Calculated properties

1. Al3As2Sb (space group No. 156), on the lattice of Al3P2Sb: DFT-PBEsol single-crystal elastic constant C33 152.8 GPa, single-crystal elastic constant C44 29.14 GPa, VRH Poisson's ratio 0.327, longitudinal wave speed cL in a polycrystal 5.623 km s⁻¹, speed of sound (shear waves, polycrystal) 2.854 km s⁻¹, Debye characteristic temperature from elastic data 334.1 K
2. Ge3S5Se (space group No. 156), on the lattice of Sn3S5Se: PBE+D3(BJ) single-crystal elastic constant C33 4.30 GPa, single-crystal elastic constant C44 9.46 GPa, VRH Poisson's ratio 0.145
3. LiBeAs (lithium beryllium arsenide) (space group No. 129): PBE+D3(BJ) single-crystal elastic constant C33 110.3 GPa, single-crystal elastic constant C44 38.18 GPa, VRH Poisson's ratio 0.229, longitudinal wave speed cL in a polycrystal 5.641 km s⁻¹, speed of sound (shear waves, polycrystal) 3.344 km s⁻¹, Debye characteristic temperature from elastic data 461.1 K
4. YH2F (space group No. 123): DFT-PBEsol single-crystal elastic constant C33 227.7 GPa, single-crystal elastic constant C44 7.66 GPa
5. ScInN2 (space group P4/mmm), at 6 GPa: DFT-PBE single-crystal elastic constant C33 329.3 GPa, single-crystal elastic constant C44 129.2 GPa
6. Ba2TiNbO6 (barium titanium niobium oxide) (space group No. 123): DFT-PBEsol single-crystal elastic constant C33 330.5 GPa, single-crystal elastic constant C44 105.9 GPa
7. alpha-quartz GeO2 (space group P3221): DFT-PBEsol single-crystal elastic constant C33 101.9 GPa, single-crystal elastic constant C44 30.80 GPa, VRH Poisson's ratio 0.234, longitudinal wave speed cL in a polycrystal 4.050 km s⁻¹, speed of sound (shear waves, polycrystal) 2.385 km s⁻¹, Debye characteristic temperature from elastic data 329.4 K [expt.: C33 118.8 GPa (single crystal, Brillouin scattering), C44 37 GPa (single crystal, Brillouin scattering), longitudinal speed of sound 4.1 km/s (α-quartz, polycrystal), transverse speed of sound 2.55 km/s (α-quartz, polycrystal); GeO2 (amorphous, vitreous): Poisson's ratio 0.19 (77 K); GeO2 (rutile, P42/mnm): Debye temperature 773.3 K (293 K, from elastic constants, Hill average of single-crystal elastic constants, ultrasonic pulse)]
8. HgZnSSe (space group No. 156): DFT-r2SCAN single-crystal elastic constant C33 113.8 GPa, single-crystal elastic constant C44 16.91 GPa, VRH Poisson's ratio 0.348, longitudinal wave speed cL in a polycrystal 3.704 km s⁻¹, speed of sound (shear waves, polycrystal) 1.786 km s⁻¹, Debye characteristic temperature from elastic data 206.1 K
9. hexagonal ZnTe (space group No. 186): DFT (LDA) single-crystal elastic constant C33 109.0 GPa, single-crystal elastic constant C44 21.18 GPa
10. YPd3Ge (space group P4mm): DFT-PBE single-crystal elastic constant C33 159.9 GPa, single-crystal elastic constant C44 31.27 GPa
11. hexagonal CdTe, started as wurtzite: DFT-PBEsol single-crystal elastic constant C33 71.54 GPa, single-crystal elastic constant C44 11.81 GPa, VRH Poisson's ratio 0.351, longitudinal wave speed cL in a polycrystal 3.217 km s⁻¹, speed of sound (shear waves, polycrystal) 1.540 km s⁻¹, Debye characteristic temperature from elastic data 158.8 K [expt.: CdTe (zincblende, F-43m): Poisson's ratio 0.41, longitudinal speed of sound 3.4 km/s (300 K), transverse speed of sound 1.7 km/s (300 K), Debye temperature 160 K (calorimetric, low-temperature limit)]
12. MgGeN2 (space group No. 160): DFT-PBEsol single-crystal elastic constant C33 304.7 GPa, single-crystal elastic constant C44 51.96 GPa
13. wurtzite AlSb: DFT-r2SCAN single-crystal elastic constant C33 119.2 GPa, single-crystal elastic constant C44 25.73 GPa
14. TaW3S7Se (space group No. 156): GFN1-xTB (tight binding) single-crystal elastic constant C33 88.46 GPa, single-crystal elastic constant C44 6.88 GPa, VRH Poisson's ratio 0.294
15. ScInO3 (space group R32): DFT-PBE single-crystal elastic constant C33 213.0 GPa, single-crystal elastic constant C44 63.97 GPa, VRH Poisson's ratio 0.320, longitudinal wave speed cL in a polycrystal 6.741 km s⁻¹, speed of sound (shear waves, polycrystal) 3.470 km s⁻¹, Debye characteristic temperature from elastic data 495.3 K
16. rhombohedral GeSe (space group No. 160): DFT (LDA) single-crystal elastic constant C33 62.68 GPa, single-crystal elastic constant C44 46.32 GPa, VRH Poisson's ratio 0.227, longitudinal wave speed cL in a polycrystal 4.210 km s⁻¹, speed of sound (shear waves, polycrystal) 2.502 km s⁻¹, Debye characteristic temperature from elastic data 294.4 K